Fe$_{3}$CrLi$_{4}$O$_{8}$ (P2/m, #10), (001) plane strained biaxially by -0.8%
functional: DFT (LDA)
density of states within about 0.4 eV of the Fermi level: 0.777 states/eV per atom
spin polarisation near the Fermi level: 7.06 %
largest spin moment on one atom: 3.556 μB

Pt2TeSe6 (P-31m)
functional: AM05
formation energy: -0.22 eV/atom

MoNi4 (I4/m), +1% biaxial strain in the (110) plane
functional: DFT-r2SCAN
volume: 11.5 Å³/atom
experiment: unstrained MoNi4 (I4/m): volume = 11.66 Å³/atom (diffraction)

Pb$_{4}$Ge$_{3}$Sn (Cmm2, #35), +3% biaxial strain in (100), no Poisson relaxation
functional: DFT-HSE06
calculated band gap: 0.00 eV

CuCo (P3m1, #156), at a pressure of 2 GPa
functional: DFT (LDA)
magnetic moment: 0.75 μB/atom

RhThAs (P-43m, #215)
functional: SevenNet-l3i5 (machine-learned potential)
highest zone-centre vibration of the computed cell: 158.9 cm⁻¹
energy relative to the F-43m order: 555.8 meV/atom

AlCoCuMn (F-43m, #216)
functional: DFT-PBEsol
remark: without LO-TO splitting
highest zone-center phonon: 319 cm-1

Nb7Ni (R-3m), on the lattice of Nb7Pt
functional: HSEsol
density of states within about 0.4 eV of the Fermi level: 0.793 states/eV per atom

Au$_{6}$LiCoMn (Cm, #8)
functional: r²SCAN+rVV10
remark: doubtful: it includes the strain energy of another functional's geometry
formation energy: -0.15 eV/atom

CH$_{7}$N$_{7}$O$_{4}$ (Pc, #7), at a pressure of 1.5 GPa
functional: rVV10
volume: 8.5 Å³/atom
experiment: CH7N7O4 (Pc) at ambient pressure: volume = 9.59 Å³/atom (293 K, diffraction)

MgC$_{12}$, 2D slab
functional: r²SCAN+rVV10
work function: 3.39 eV

Ti$_{2}$Ge (I4/mcm, #140)
functional: DFT-HSE06
bulk modulus: 147 GPa